Simulation summary

| compound | space group | system | functional | remark | result | expt. |
|---|---|---|---|---|---|---|
| magnesium copper oxide (Mg<sub>3</sub>CuO<sub>4</sub>) | Pm-3m | +1% biaxial strain parallel to (001), zero out-of-plane strain | r²SCAN | - | mean distance to the nearest neighbour 2.096 Å; shortest distance from Cu to its first shell of neighbours 2.096 Å; longest distance from Cu to its first shell of neighbours 2.117 Å | - |
| magnesium zinc oxide (MgZnO<sub>2</sub>) | R-3m | under uniaxial strain of +1.5% in the [11-20] direction | PBEsol | - | lowest optical phonon at the zone centre (negative if imaginary) 105.4 cm⁻¹; mean electronic relative permittivity 4.127; long-wavelength refractive index (mean over directions) 2.031 | - |
| Sn<sub>3</sub>Ge<sub>3</sub>As<sub>8</sub> | R-3m | external pressure of 1 GPa | r²SCAN | - | lattice constant a 7.914 Å; lattice constant c 18.71 Å; density 5.760 g/cm³; mean distance to the nearest neighbour 2.554 Å; shortest distance from Ge to its first shell of neighbours 2.465 Å; longest distance from Ge to its first shell of neighbours 2.619 Å | - |
| chalcopyrite AgGaSe<sub>2</sub> | - | - | LDA | - | calculated smallest direct gap 0.283 eV | band gap = 1.83 eV |
| WRuP<sub>2</sub>Br<sub>2</sub> | P-6m2 | - | PBE | doubtful: it includes the strain energy of another functional's geometry | energy of formation 0.3 eV/atom | - |
| Co2NiAl | Pmmm | - | PBEsol | - | density 7.704 g/cm³; mean distance to the nearest neighbour 2.453 Å; lattice constant a 2.578 Å; lattice constant c 5.074 Å; mean distance from the Ni site to its 12 nearest neighbours 2.480 Å | - |
| Ir<sub>2</sub>GeSi | P2<sub>1</sub> | - | PET-OMat-S (machine-learned potential) | - | bulk modulus 210 GPa | - |
| GeSn<sub>2</sub>N<sub>4</sub> | Pm | external pressure of 6 GPa | r²SCAN | doubtful | hole mass (harmonic mean over directions) 1.752 m_e | - |
| Ta<sub>4</sub>PBr | P4mm | - | vdW-DF-cx | - | volume 19 Å³/atom | - |
| aluminum indium gallium oxide (Al<sub>2</sub>InGaO<sub>6</sub>) | R3 | biaxially strained by +1% in the (0001) plane | PBE | - | volume 10 Å³/atom | - |
| LiSbS<sub>2</sub> | C2/c | under uniaxial strain of +0.8% in the [010] direction | LDA | doubtful | calculated band gap 0.0 eV | - |
| Mg3SeTe2 | P3m1 | - | r²SCAN | - | mean electron mass 0.23 m_e | - |
| HfSiO<sub>4</sub> | Cmmm | - | LDA (VWN) | - | calculated smallest direct gap 1.699 eV | - |
| Ga<sub>2</sub>TeS | P4/mmm | - | AM05 | - | density of states within about 0.2 eV of the Fermi level 0.320 states/eV per atom; mean Fermi velocity 9.374 10⁵ m/s | - |
| lead zirconium oxide (PbZrO<sub>3</sub>) | Amm2 | - | PBE | - | volume 15 Å³/atom | volume = 14.36 Å³/atom (diffraction) |
| H<sub>2</sub>HfWO<sub>6</sub> | R-3 | - | r²SCAN | without LO-TO splitting | top optical phonon 1315 cm-1 | - |
| WNb<sub>2</sub> intermetallic | Fmmm | - | PET-OMat-S (machine-learned potential) | - | volume 17 Å³/atom | - |
| palladium ruthenium silicide (PdRuSi<sub>2</sub>) | Pmc2<sub>1</sub> | - | PBEsol | doubtful | density of states within about 0.2 eV of the Fermi level 0.159 states/eV per atom | - |
| Bi2ZrWO8 | C2 | -2.4% biaxial strain in the (010) plane | PBEsol | - | mean electron mass 0.86 m_e | - |
| Ir<sub>4</sub>Mn<sub>3</sub>Al intermetallic | Im-3m | - | MACE-MPA-0 (machine-learned potential) | - | shear modulus (Hill average) 83.14 GPa; Young's modulus (Hill average) 224.6 GPa; elastic constant C11 291.8 GPa; elastic constant C12 230.7 GPa; elastic constant C44 158.1 GPa | - |
| CrSBr | - | 2D sheet, -2.4% in-plane uniaxial strain perpendicular to the shortest lattice vector | PBE+U | - | largest spin moment on one atom 2.966 μB | - |
| PdFePtNi<sub>9</sub> intermetallic | P4mm | - | MACE-MPA-0 (machine-learned potential) | - | elastic constant C44 125.1 GPa | - |
| platinum bismuth antimonide (Pt<sub>4</sub>Bi<sub>7</sub>Sb) | R3 | - | SevenNet-l3i5 (machine-learned potential) | - | volume 26 Å³/atom | - |
| W3MoGeSi7 | Pm | - | r²SCAN | - | energy of formation -0.3 eV/atom | - |
| CdZn<sub>9</sub> intermetallic | Amm2 | external pressure of 10 GPa | PBEsol | - | calculated band gap 0.0 eV | - |
| PbHgSeTe | Pmm2 | - | PET-OMat-S (machine-learned potential) | - | volume 39 Å³/atom | - |
| tin platinum sulfide (SnPtS<sub>4</sub>) | P3m1 | - | PBE+D3(BJ) | doubtful: the k-points may have missed a band edge, or a crossing of bands | calculated smallest direct gap 1.468 eV | - |
| Sn2Si3C5 | R3m | - | optB88-vdW | - | density of states within about 0.2 eV of the Fermi level 0.148 states/eV per atom | - |
| Bi2ScAlO6 | P4/mmm | at 4 GPa | PBE | - | volume 12 Å³/atom | - |
| HfWSiPd | Pmmm | - | PET-OMAD-S (machine-learned potential) | without LO-TO splitting | top optical phonon 299 cm-1 | - |
| HfW<sub>3</sub>C<sub>2</sub>N<sub>2</sub> | Pmm2 | - | PET-OMat-S (machine-learned potential) | - | energy of formation -0.3 eV/atom | - |
| aluminum vanadium oxide (AlVO<sub>4</sub>) | I-4m2 | - | PW91 | - | volume 10 Å³/atom | - |